Simulation summary

hexagonal Hf₆Si₂P (space group P6̄2m) by DFT (r2SCAN) → bulk modulus B 151 GPa
orthorhombic YKCs₂As₂ (space group Ibam) by r2SCAN+rVV10 → bulk modulus B 19 GPa
monoclinic Pt₂BaGeSb (space group P2₁/m) by DFT (r2SCAN) → bulk modulus B 90 GPa
orthorhombic ordered Ba₀.₅Sr₀.₅Zn₂ (space group Imm2) by DFT (r2SCAN) → bulk modulus B 35 GPa
tetragonal SnGaMn₆C₂ (space group P4/mmm) by DFT (r2SCAN) → bulk modulus B 104 GPa
TbVO4 (space group I41/amd) by DFT (r2SCAN) → bulk modulus B 143 GPa [expt.: bulk modulus = 122 GPa (zircon, powder, 300 K, high-pressure synchrotron XRD)]
orthorhombic C₇H₈BNO₂ (space group P2₁2₁2₁) by r2SCAN+rVV10 → bulk modulus B 17 GPa
tetragonal ordered Hf₀.₅Zr₀.₅Ir₂Zn (space group P4/mmm) by DFT (r2SCAN) → bulk modulus B 225 GPa
AlTe (space group P-3m1) by r2SCAN+rVV10 → bulk modulus B 24 GPa
tetragonal ordered LaIr₂Ga₁.₅Al₀.₅ (space group P4̄m2) by DFT (r2SCAN) → bulk modulus B 143 GPa
shandite-type Sn₂Rh₃S₂ by DFT (r2SCAN) → bulk modulus B 118 GPa
pyrochlore Pt₂Nd₂O₇ by DFT (r2SCAN) → bulk modulus B 202 GPa
rhombohedral Nb₃ZrO₆ (space group R3̄) by DFT (r2SCAN) → bulk modulus B 147 GPa
tetragonal Y₅SiBi₄ (space group I4/m) by r2SCAN+rVV10 → bulk modulus B 62 GPa
monoclinic TaY₂C₂ (space group C2/c) by DFT (r2SCAN) → bulk modulus B 124 GPa
triclinic Al₂Ga₅Zn₂ (space group P1̄) by DFT (r2SCAN) → bulk modulus B 64 GPa
monoclinic Cu₃Ni₂Y₂ (space group C2/m) by DFT (r2SCAN) → bulk modulus B 105 GPa
tetragonal Ag₂CaSr₂ (space group P4/mbm) by DFT (r2SCAN) → bulk modulus B 28 GPa
AgAlSe2 (space group P3m1) by DFT (r2SCAN) → bulk modulus B 70 GPa
hexagonal NiSc₂P₂ (space group P6₃/mmc) by DFT (r2SCAN) → bulk modulus B 126 GPa
SrRhH5 (space group Pbcm) by DFT (r2SCAN) → bulk modulus B 55 GPa
hexagonal ordered CaCuAs₀.₅P₀.₅ (space group P6̄m2) by DFT (r2SCAN) → bulk modulus B 75 GPa
monoclinic PaLi₂K₂Se₄ (space group C2/m) by r2SCAN+rVV10 → bulk modulus B 32 GPa
monoclinic Nb₂TaSc₃C₆ (space group C2/m) by DFT (r2SCAN) → bulk modulus B 238 GPa
AgRu(SO4)2 (space group C2/m) by DFT (r2SCAN) → bulk modulus B 53 GPa
monoclinic Ga₃ZnCa₂ (space group Cm) by DFT (r2SCAN) → bulk modulus B 56 GPa
trigonal InZn₆Ca₂ (space group P3̄m1) by DFT (r2SCAN) → bulk modulus B 58 GPa
monoclinic Sc₃AsTe (space group P2₁/m) by DFT (r2SCAN) → bulk modulus B 75 GPa
orthorhombic Ru₅Sc₆As (space group Immm) by DFT (r2SCAN) → bulk modulus B 141 GPa
cubic Ni₆Ca₃Si₂ (space group Im3̄m) by DFT (r2SCAN) → bulk modulus B 105 GPa
triclinic Pd₂Nb₅Ta₂ (space group P1̄) by DFT (r2SCAN) → bulk modulus B 189 GPa
Sr2CuAgP2 (space group P-6m2) by DFT (r2SCAN) → bulk modulus B 66 GPa